Computed values

| compound | space group | case | method | remark | result | experiment |
|---|---|---|---|---|---|---|
| Ta4Cr7Mo | P2/m | far pair | MS2 | - | mean density of states in a window of roughly ±0.4 eV centred on EF 0.962 states/eV per atom | - |
| Cd2HgS4Zn | P1 | neutral Zn-site vacancy (V(Zn)), 32-atom cell, chemical potentials of the pure elements | r²SCAN+SOC | doubtful: it includes the strain energy of another functional's geometry | ΔEf 4.4 eV | - |
| AsMgPd2 | Pnma | neutral Mg-site vacancy (V(Mg)), 32-atom cell, chemical potentials of the pure elements | HSE06 | doubtful: it includes the strain energy of another functional's geometry | ΔEf 2.3 eV | - |
| Al3RuSn2Y3(10-10) surface | P-62m | 18.6 Å thick film | r²SCAN+SOC | - | mean density of states in a window of roughly ±0.2 eV centred on EF 0.402 states/eV per atom | - |
| CaGe2PtSi(100) surface | I4mm | 4.4 Å thick film | r²SCAN | - | calculated E_gap 0.0 eV | - |
| Ir2Pd3 | R-3m | (10-11) surface, 4.7 Å film | HSE06 | - | mean density of states in a window of roughly ±0.2 eV centred on EF 0.802 states/eV per atom | - |
| Ni2SbSn | - | (010) film, around 10 Å in thickness, indices relative to the ordered structure's axes, outermost Sn exchanged for In | r²SCAN | - | workfunction 4.3 eV | - |
| Mn2FeAs | F-43m | - | OFR2 | doubtful | mean density of states in a window of roughly ±0.2 eV centred on EF 0.658 states/eV per atom; mean Fermi speed 1.891 10⁵ m/s; spin polarisation near the Fermi level 98.78 %; largest on-site spin moment 2.686 μB | - |
| HfTi2O | Cmmm | (100) surface, 4.6 Å film | r²SCAN+D3(BJ) | - | mean density of states in a window of roughly ±0.2 eV centred on EF 0.939 states/eV per atom | - |
| CuO3Si | Pmma | Si-site Nb (Nb(Si)), with 12.5% niobium | r²SCAN+rVV10 | not the ground state | total spin magnetic moment of the cell 7 μB; largest on-site spin moment 0.684 μB | - |
| TcF2Cl2 | Cmmm | neutral Cl vacancy, 30-atom cell | r²SCAN+rVV10 | - | mean density of states in a window of roughly ±0.4 eV centred on EF 0.762 states/eV per atom | - |
| PdV2(100) surface | P4/nmm | 4.4 Å thick film | PBEsol+DMFT | - | highest long-lived on-site d-electron moment in the paramagnetic (PM) phase 0.584 μB; largest unscreened (instantaneous) d-shell local moment 2.023 μB; mass enhancement m*/m 1.433 | - |
| NaPRb2(10-10) surface | P6_3/mmc | 13.7 Å thick film | r²SCAN | - | electron affinity χ 2.2 eV | - |
| C4NSc8 | R-3m | C-site Si (Si(C)) (site 2 of 2), with 6.25% silicon | PBEsol | doubtful: the average over energy may be far from the value at the Fermi level itself, and can even change the other way | mean density of states in a window of roughly ±0.4 eV centred on EF 0.630 states/eV per atom | - |
| Ga2In6O8Pt | Fm-3m | - | HISS+SOC | - | aggregate compressional wave velocity VP 5.655 km/s; transverse elastic wave velocity in the polycrystal 2.941 km/s; θD from elastic constants 401.9 K | - |
| HgSnBi2 | Fm-3m | (110) surface, 5.4 Å film | r²SCAN+SOC | doubtful | workfunction 4.1 eV | - |
| CuSb2Y(100) surface | P4/nmm | 10.6 Å thick film | r²SCAN+rVV10 | - | mean density of states in a window of roughly ±0.2 eV centred on EF 0.350 states/eV per atom | - |
| ZnCd3Hg2S6 | P1 | - | PBEsol | doubtful | mean clamped-ion dielectric constant 7.534; n_avg (long-wavelength limit, mean over directions) 2.745 | - |
| AlPtRuZn | F-43m | - | PBEsol | - | elastic stiffness constant C44 121.6 GPa; Hill-averaged Poisson ratio 0.291; aggregate compressional wave velocity VP 5.447 km/s; transverse elastic wave velocity in the polycrystal 2.957 km/s; θD from elastic constants 412.9 K | - |
| Hf2Pt3S7Se3 | - | neutral Pt-on-Hf antisite (next to 1 S and 5 Se) in a sheet, 30-atom cell | PBEsol | - | thickness between the outermost atoms 3.432 Å; mean radial shift ⟨Δr⟩ of the defect's first neighbours (negative if inward) -0.128 Å; largest atomic shift in the host crystal 0.357 Å | - |
| F8MgO2V2 | - | neutral vanadium-site vacancy (v(V)) in a sheet, periodic cell with 26 atoms | r²SCAN+D3(BJ)-ATM | doubtful | IP 9.7 eV | - |
| In2IrO6(001) surface | Pnnm | 17.4 Å thick film | r²SCAN | - | mean density of states in a window of roughly ±0.2 eV centred on EF 0.529 states/eV per atom | - |
| Al2SeSn | I-42d | - | PET-OMAD-S+D3(BJ) (machine-learned potential) | - | cell volume per atom 26 A^3/atom | - |
| RhTa2Zr2(110) surface | I4/mmm | 9.4 Å thick film | r²SCAN | - | surface energy γ 2.1 J/m^2 | - |
| SrMoO4 | P21/c | Ta substituting for Mo, 1 in 4 | AM05 | - | total spin magnetic moment of the cell 1 μB; largest on-site spin moment 0.557 μB | - |
| AsBa2BiCd | Cmc2_1 | - | r²SCAN+D3(BJ)-ATM+SOC | doubtful: it includes the strain energy of another functional's geometry | formation enthalpy -1.1 eV/atom | - |
| BNTi2(001) surface | Cmcm | 7.5 Å thick film | PBEsol | - | surface energy γ 3.2 J/m^2 | - |
| AgAl2Ti | P4mm | neutral Ag-site vacancy (V(Ag)), 32-atom cell, chemical potentials of the pure elements | r²SCAN+D3(BJ)-ATM | - | ΔEf 1.0 eV | - |
| B2CeRh3 | P6/mmm | - | PBEsol | - | lattice constant a 5.417 Å; lattice constant c 3.072 Å | a = 5.499, c = 3.085 Å (diffraction) |
| NbMoSe3Te | Pmn21 | sheet, 3 layers | HISS | - | calculated E_gap 0.0 eV | - |
| Pt11Al5 | P2/m | Zn substituting for Pt (site 1 of 7), 1 in 22 | PBEsol | - | mean density of states in a window of roughly ±0.4 eV centred on EF 0.251 states/eV per atom | - |
| HfN4Sc4(10-11) surface | R-3m | 11.0 Å thick film | optB88-vdW | - | mean density of states in a window of roughly ±0.2 eV centred on EF 0.506 states/eV per atom | - |